r2SCAN+U run on mangangordonite (MnAl2(PO4)2(OH)2·8H2O) finished: stiffness coefficient c24 = -7.8 GPa, stiffness coefficient c25 = -1.4 GPa, stiffness coefficient c26 = 1.5 GPa, stiffness coefficient c34 = -8.5 GPa, stiffness coefficient c35 = -3.4 GPa, stiffness coefficient c36 = 1.7 GPa
r²SCAN run on NiAl6Ge2 [P-62m] finished: average interband dielectric loss factor ε″ over the 800–2500 nm band = 48
r²SCAN run on Sc3FeAg [P21/m] finished: electric field gradient V_zz at Fe = -3.77 ×10²¹ V/m², iron electric field gradient (EFG) asymmetry parameter = 0.17, electric field gradient V_zz at Ag = -6.54 ×10²¹ V/m², silver electric field gradient (EFG) asymmetry parameter = 0.94
r2SCAN+rVV10 run on LiLaBi [P63/mmc] finished: closest Li–Bi contact distance = 2.78 Å, closest Li–La contact distance = 3.43 Å
r²SCAN run on Ca10VO4(PO4)5F2 [Pm] finished: F 2p orbital occupancy per atom = 5.8, band center ε_2p − E_VBM of occupied F states = -2.66 eV
r²SCAN run on ordered ScMg1.5Zn1.5 [Pm] finished: lightness (L*) = 79, a* = 1, CIE b* = 4, C*_ab = 4
r2SCAN+rVV10 run on C4H2OS4 [P21/c] finished: cell volume per atom = 14.5 Å^3/atom; vs experiment: volume 15.27 Å³/atom (293 K, diffraction)
HSE run on CuAlHfS4 [Imma] finished: theoretical minimum direct band gap = 1.08 eV, theoretical electronic band gap E_g with SOC included = 1.08 eV, theoretical E_g^dir (with SOC) = 1.08 eV
r2SCAN+rVV10 run on Mg2Al2S5 [P-3m1] finished: m_e* in the ab plane = 0.35 mₑ, electron m* (∥ c) = 1.6 mₑ
r²SCAN run on Gd5As2O10Br [C2/m] finished: effective electron mass in the b direction = 1.6 mₑ, effective mass of electrons at an angle of 15° to the normal of the ab plane = 1.9 mₑ, electron effective mass m_e* at 15° from a = 7.9 mₑ
r2SCAN+rVV10 run on C14H10ClP [P21] finished: conduction-band effective mass = 2.90 mₑ
r2SCAN with spin–orbit coupling run on BaAgAuF6 [C2] finished: magnitude of the valence-band spin splitting = 0.00 meV, conduction-band spin splitting = 6 meV